Task: estimate the CHGNet 0.3.0 (machine-learned potential) result for SnGe2Se2Te (#156).
Answer: mean atomic volume 26 Å^3/atom

Q: What does PBE+D3(BJ) give for CuAlCl2Br2 (Cm) (-2% uniaxial strain along [010])?
A: The electron effective mass m* is 0.39 m_0.

Task: estimate the PET-OMAD-S (machine-learned potential) result for Ba2LaNbO6 (barium lanthanum niobium oxide) (#12) (-1.5% uniaxial strain along [001]).
Answer: mean atomic volume 16 Å^3/atom
In experiments on unstrained Ba2LaNbO6 (C2/m), the volume is 16.10 Å³/atom (diffraction).

Q: What does DFT-PBEsol give for tetragonal PbTiO3 (P4mm) (+1.5% biaxial strain in the (001) plane) (remark: without LO-TO splitting)?
A: The highest Γ-point phonon frequency is 616 cm-1.
As measured, unstrained PbTiO3 (tetragonal perovskite, P4mm) has a highest zone-centre phonon of 626.8 cm⁻¹ (ceramic, 300 K, unpolarised Raman).

Q: What does PBE0@PBE give for ordered In0.75Al0.25P (#25) (on the lattice of In3AlAs4)?
A: The calculated band gap is 1.8 eV.
Measurements on In0.75Al0.25P (alloy, P63mc) find a band gap of 2.05 eV (nanostructure, 300 K, cathodoluminescence).

Task: estimate the DFT-PBEsol result for In3Ga2AlP6 (indium gallium aluminum phosphide) (#21).
Answer: crystallographic density Dx 4.252 g cm⁻³, mean nearest-neighbor separation 2.417 Å, a-axis length 5.650 Å, lattice parameter b 16.94 Å, lattice parameter c 5.686 Å and mean P-site bond distance (CN = 4) 2.453 Å

Q: What does DFT (r2SCAN) give for Cd (#191) (remark: doubtful)?
A: The average Fermi velocity is 13.84 10⁵ m/s.

Task: estimate the vdW-DF-cx result for CrPtS4 (chromium platinum sulfide) (#10) (+3% biaxial strain in the (100) plane).
Answer: calculated band gap 0.0 eV

Task: estimate the DFT-PBE result for Al3Ga3As5Sb (#156) (+1.5% biaxial strain in the (10-10) plane).
Answer: strain energy 4.032 meV per atom and average in-plane stress (tensile positive) 1.796 GPa

Task: estimate the DFT-PBE result for CdAl2SnO6 (cadmium aluminum tin oxide) (#187) (at 9 GPa).
Answer: DOS within ~0.2 eV of EF 0.107 states/eV per atom

Task: estimate the DFT-PBEsol result for Mn6InGaN2 (manganese indium gallium nitride) (#123) (-4.5% biaxial strain in the (001) plane, other dimensions held).
Answer: net spin moment 0.6 Bohr magnetons per atom

Q: What does DFT-PBEsol give for ordered Mg0.25Zn0.75O (#156) (+2% biaxial strain in the (0001) plane, other dimensions held) (remark: doubtful)?
A: The static dielectric constant ε0 is 10.

Q: What does GLLB-SC give for rock salt SrSe (#225)?
A: The calculated direct band gap is 4.825 eV.
When it is measured, the smallest direct gap is 4.47 eV (NaCl type, single crystal, 2 K, direct gap at X point).

Task: estimate the PET-OMat-S (machine-learned potential) result for ordered GaP0.8As0.2 (#160).
Answer: lowest zone-center optical phonon frequency (negative if imaginary) 50.95 cm-1

Q: What does DFT (LDA) give for ordered Si0.5Ge0.5 (#194)?
A: The incompressibility is 86 GPa.

Q: What does DFT (LDA) give for Mo3WSTe7 (#6) (remark: doubtful: it includes the strain energy of another functional's geometry)?
A: The E_f is -0.3 eV/atom.

Q: What does DFT-PBEsol give for cubic perovskite FeBaO3 (+1% biaxial strain in the (001) plane, other dimensions held)?
A: The mean nearest-neighbor separation is 2.117 Å, the minimum first-shell coordination distance d_min of Fe is 1.945 Å and the largest Fe–ligand distance in the first coordination shell is 1.965 Å.

Task: estimate the DFT-PBE result for ScGaN2 (Pmmn).
Answer: E_f -0.9 eV/atom

Q: What does DFT-PBE give for ordered Ta0.4Nb0.6C (#166) (on the lattice of Ta2Nb3N5)?
A: The DOS within ~0.2 eV of EF is 0.340 states/eV per atom.

Q: What does PBEsol+D3(BJ) give for calomel (HgCl)?
A: The calculated direct band gap is 3.007 eV.

Task: estimate the DFT-PBE result for K2ReBr6 (potassium rhenium bromide) (#225) (on the lattice of K2ReCl6).
Answer: net spin moment 0.3 Bohr magnetons per atom

Q: What does rVV10 give for HfSnS4 (P2/m)?
A: The E_f is -1.0 eV/atom.

Task: estimate the DFT (LDA) result for ScVC2 (scandium vanadium carbide) (#166).
Answer: E_f -0.5 eV/atom

Task: estimate the PET-OMat-S (machine-learned potential) result for wurtzite AlN (+2.4% biaxial strain in the (11-20) plane, other dimensions held).
Answer: lowest zone-center optical phonon frequency (negative if imaginary) 235.2 cm-1

Task: estimate the DFT-PBEsol result for AuInS2 (gold indium sulfide) (#156).
Answer: a-axis length 4.119 Å, lattice parameter c 6.616 Å, crystallographic density Dx 6.422 g cm⁻³ and mean nearest-neighbor separation 2.461 Å

Task: estimate the DFT-PBEsol result for Ga2AlP3 (gallium aluminum phosphide) (#156) (+1% biaxial strain in the (0001) plane).
Answer: strain energy 2.209 meV per atom and average in-plane stress (tensile positive) 1.853 GPa

Task: estimate the PW91 result for W3Ta5 (P2/m) (on the lattice of W3Mo5).
Answer: DOS within ~0.2 eV of EF 0.730 states/eV per atom

Q: What does DFT (LDA) give for Hf2WVO8 (hafnium tungsten vanadium oxide) (#65) (-1% biaxial strain in the (100) plane)?
A: The calculated band gap is 0.0 eV.

Q: What does DFT-PBEsol give for ordered Cd0.5Zn0.5Te (#166)?
A: The E_f is -0.2 eV/atom.

Task: estimate the AM05 result for trigonal Te (P3221).
Answer: Hill-averaged shear modulus GH 20.53 GPa, Hill-averaged Young's modulus 50.32 GPa, stiffness matrix element C11 46.97 GPa, stiffness matrix element C12 11.46 GPa, stiffness matrix element C13 25.32 GPa and stiffness matrix element C33 71.54 GPa
In the lab, Te (P3221) shows a shear modulus of 16 GPa (trigonal), a Young's modulus of 41 GPa, a C11 of 32.8 GPa (trigonal, adiabatic), a C12 of 8.6 GPa (trigonal, single crystal, constant electric field), a C13 of 25 GPa (trigonal, single crystal) and a C33 of 72.2 GPa (trigonal, adiabatic).

Task: estimate the DFT-PBEsol result for Ti2CdPb (Pmmm) (-0.75% biaxial strain in the (001) plane).
Answer: mean atomic volume 19 Å^3/atom

Task: estimate the hybrid DFT (HSE06) result for Al5P2As2Sb (#44).
Answer: calculated direct band gap 1.759 eV